First-principles data

manganese tungstate (P2/c)
functional: BLYP
spin magnetic moment of Mn: 4.00 μB
experimental value: ordered moment 4.42 μB (for Mn)

thortveitite-type manganese pyrophosphate
functional: revPBE+D3
remark: D3 may have made this false
spin magnetic moment of Mn: 4.14 μB

CdI2-type manganese(II) iodide
functional: HSE06+D3
remark: D3 may have made this false
spin magnetic moment of Mn: 4.58 μB
experimental value: ordered moment 4.6 μB (trigonal, for Mn, 1.3 K)

wolframite-type MnMoO4 (P2/c)
functional: DFT-HSE06
spin magnetic moment of Mn: 4.15 μB

BaMn<sub>2</sub>P<sub>2</sub> (I4/mmm)
functional: optB88-vdW
spin magnetic moment of Mn: 2.87 μB
experimental value: ordered moment 4.2 μB (for Mn, give or take 0.1, at a low temperature)

barium manganese fluoride (Cmc2<sub>1</sub>)
functional: PBE+D3
spin magnetic moment of Mn: 4.09 μB
experimental value: ordered moment 4.8 μB (for Mn, neutron diffraction)

Heusler Rh<sub>2</sub>MnSn (Fm-3m)
functional: DFT-r2SCAN
spin magnetic moment of Mn: 4.02 μB

Mn<sub>4</sub>Nb<sub>2</sub>O<sub>9</sub> (P-3c1)
functional: HSEsol
spin magnetic moment of Mn: 4.17 μB
experimental value: ordered moment 5 μB (ordered corundum, for Mn)